DFT results

## BaZnOS (Cmcm)
CHGNet 0.3.0 (machine-learned potential) results
volume: 20.2 Å³/atom
measured: volume = 19.47 Å³/atom (240 K, diffraction)

## NbWMo₂Ge₈ (Pmmm)
PBE+rVV10L results
volume: 15.6 Å³/atom

## NaLuMn₂O₆ (Pmn2₁)
PBE+U results
volume: 10.4 Å³/atom

## Cr₂Te₃ (P3̄1c), +1% (0001) biaxial strain
CHGNet 0.3.0 (machine-learned potential) results
volume: 25.9 Å³/atom
measured: unstrained Cr2Te3 (P-31c): volume = 24.27 Å³/atom (diffraction)

## In₂NAs (Pmn2₁), +2.4% (001) biaxial strain
MACE-MPA-0 (machine-learned potential) results
volume: 22.2 Å³/atom

## Mg₄CdZnAs₄ (Pm)
PET-OMat-S+D3(BJ) (machine-learned potential) results
volume: 20.3 Å³/atom

## orthorhombic tridymite (SiO₂) (C222₁), -1% (001) biaxial strain
PBE results
volume: 15.4 Å³/atom
measured: unstrained SiO2 (C2221): volume = 15.08 Å³/atom (diffraction)

## PdAu (R3̄m), +1.5% (0001) biaxial strain
SevenNet-l3i5 (machine-learned potential) results
volume: 17.0 Å³/atom

## delta-MoN (P6₃mc), -3% uniaxial strain parallel to [11̄00]
PBEsol results
volume: 9.7 Å³/atom
measured: unstrained MoN (P63mc): volume = 10.01 Å³/atom (diffraction)

## Hf₂ZrTi₂N₅ (R3m)
PET-OMat-S (machine-learned potential) results
volume: 11.0 Å³/atom

## Ti₃IrSi₄ (Pm)
PBE results
volume: 14.6 Å³/atom

## Sc₂Ni₄Al₃C₃ (Cmcm)
PBE results
volume: 12.2 Å³/atom

## ordered K₀.₅Na₀.₅I (R3̄m), +1.5% (0001) biaxial strain
PBEsol results
volume: 38.1 Å³/atom

## Au₂In (Amm2), -3% (001) biaxial strain
PET-MAD-S 1.6 (machine-learned potential) results
volume: 19.6 Å³/atom

## La₂AlNiO₆ (P4/mmm), +0.5% (001) biaxial strain
PBEsol results
volume: 10.9 Å³/atom

## CsGaO₂ (Fd3̄m), external pressure of 15 GPa
PET-MAD-S 1.6 (machine-learned potential) results
volume: 16.4 Å³/atom

## Cs₄VO₄ (C2/c)
PBE+U results
volume: 25.9 Å³/atom

## LiSbO₂ (R3̄m)
MACE-MPA-0 (machine-learned potential) results
volume: 13.0 Å³/atom

## YSn₂Pb (P4/mmm)
LDA results
volume: 25.0 Å³/atom

## FeCoPdNi (Pmmm), -3% biaxial strain in the (100) plane
PBEsol results
volume: 11.5 Å³/atom

## TiAl3 (Pmm2)
r²SCAN results
volume: 15.9 Å³/atom

## cubic K₃Sb, external pressure of 0.5 GPa
MACE-MPA-0 (machine-learned potential) results
volume: 36.3 Å³/atom
measured: K3Sb (Fm-3m) at ambient pressure: volume = 38.29 Å³/atom (diffraction)

## TiNi2Al (Fm-3m)
MACE-MPA-0 (machine-learned potential) results
volume: 12.7 Å³/atom

## AgIn3 (I4/mmm), +1% biaxial strain in the (001) plane
PBEsol results
volume: 22.6 Å³/atom

## BaSrZrTiO₆ (Pmm2)
vdW-DF-C09 results
volume: 13.4 Å³/atom

## ordered PtS₀.₅Se₁.₅ (P2/m)
LDA results
volume: 19.2 Å³/atom

## HfGeO4 (Cmmm)
SevenNet-0 (machine-learned potential) results
volume: 11.2 Å³/atom
measured: HfGeO4 (I41/a): volume = 10.34 Å³/atom (diffraction)

## TaMo₂ReS₈ (Pmm2), +2% (010) biaxial strain
PET-MAD-S 1.6+D3(BJ) (machine-learned potential) results
volume: 18.6 Å³/atom

## MnCo₃ (Pm3̄m)
r²SCAN results
remark: doubtful
volume: 11.7 Å³/atom

## CaSrTi2O6 (Amm2), -2% biaxial strain in the (001) plane
rigid-ion Morse (force field) results
remark: doubtful
volume: 11.4 Å³/atom

## V₂N (I4₁/amd)
PBEsol results
volume: 10.4 Å³/atom

## Zn₂PCl (P3m1), -2.4% (0001) biaxial strain
PBE+D3(BJ) results
volume: 21.3 Å³/atom